* HfTaC2 [R-3m]: r2SCAN computed band gap 0.00 eV
* C10H11MnO3 [P2_1/m]: HSE06 computed band gap 5.00 eV
* NaCa2NpO6 [R3]: HSE06 computed band gap 3.28 eV
* GdBiBr6 [C2]: r²SCAN+rVV10 computed band gap 3.19 eV
* Ce2YRu2 [C2/c]: r2SCAN computed band gap 0.00 eV
* NpOBr2 [Cm]: HSE06 computed band gap 2.60 eV
* Ba3PoO6 [P2_1/c]: HSE06 computed band gap 3.31 eV
* Zn2Si2As3P [C2]: HSE06 computed band gap 1.79 eV
* Sr4Al6O12Te [I-43m]: HSE06 computed band gap 3.76 eV
* PbTi4S8 [R-3m]: HSE06 computed band gap 0.00 eV
* C12H20Cl2N2OPt [P-1]: HSE06 computed band gap 4.18 eV
* CoBrF2 [C2/m]: r²SCAN+U+rVV10 computed band gap 0.00 eV
* Rh4IrIn5 [P4/mmm]: r2SCAN computed band gap 0.00 eV
* RbEuSiS4 [P2_12_12_1]: HSE06 computed band gap 1.02 eV
* Au3InSb2 [I4/mmm]: HSE06 computed band gap 0.00 eV
* ZnNiF4 [P-1]: HSE06 computed band gap 5.45 eV
* C10H16MoN6 [P-1]: HSE06 computed band gap 2.13 eV
* gallium niobate [I-4]: HSE06 computed band gap 6.62 eV
* MgSnF4 [Cmc2_1]: HSE06 computed band gap 5.62 eV
* Bi2NiPdO6 [P2_1/c]: r²SCAN+U computed band gap 0.98 eV
* CsNa2GaF6 [R3]: HSE06 computed band gap 8.06 eV
* KLiBaCl4 [P2_1/m]: r²SCAN+rVV10 computed band gap 5.66 eV
* NaDyP2S6 [P-1]: HSE06 (remark: 4f levels left out) computed band gap 3.57 eV
* Zn5Se4S [R3m]: HSE06 computed band gap 2.46 eV [expt.: ZnS0.2Se0.8 (P63mc): band gap = 2.84 eV (nanostructure, UV-vis absorption edge)]